{"formula": "CuHoP₂", "sg": "#129", "xc": "r²SCAN", "volume [Å³/atom]": 16.6}
{"formula": "SnSb2Te4", "sg": "R-3m", "xc": "vdW-DF3-opt2", "volume [Å³/atom]": 32.3, "lab value": "volume 31.94 Å³/atom (diffraction)"}
{"formula": "Nb₃Ni₄Si₆Ti₃", "sg": "#8", "case": "without spin polarization", "xc": "r²SCAN", "volume [Å³/atom]": 13.7}
{"formula": "ClGaO", "sg": "#129", "xc": "r²SCAN+rVV10", "volume [Å³/atom]": 18.5}
{"formula": "Cu₆SnZn", "sg": "#187", "xc": "r²SCAN", "volume [Å³/atom]": 13.0}
{"formula": "Ge₃Nd₂Ni", "sg": "#44", "xc": "r²SCAN", "volume [Å³/atom]": 21.2}
{"formula": "Al₈Cu₄Mg", "sg": "#139", "xc": "r²SCAN", "volume [Å³/atom]": 14.8}
{"formula": "ramsdellite TiO2", "sg": "Pnma", "xc": "r²SCAN", "volume [Å³/atom]": 11.3, "lab value": "volume 11.43 Å³/atom (diffraction)"}
{"formula": "CdF₄Sn", "sg": "#15", "xc": "r²SCAN", "volume [Å³/atom]": 15.1}
{"formula": "AcGaGe", "sg": "#109", "xc": "GGA-PBEsol", "volume [Å³/atom]": 24.7}
{"formula": "F₄LiO₂Tc", "sg": "#113", "xc": "HSE06+D3", "volume [Å³/atom]": 12.1}
{"formula": "Lu₃P₄Th", "sg": "#221", "xc": "r²SCAN", "volume [Å³/atom]": 22.4}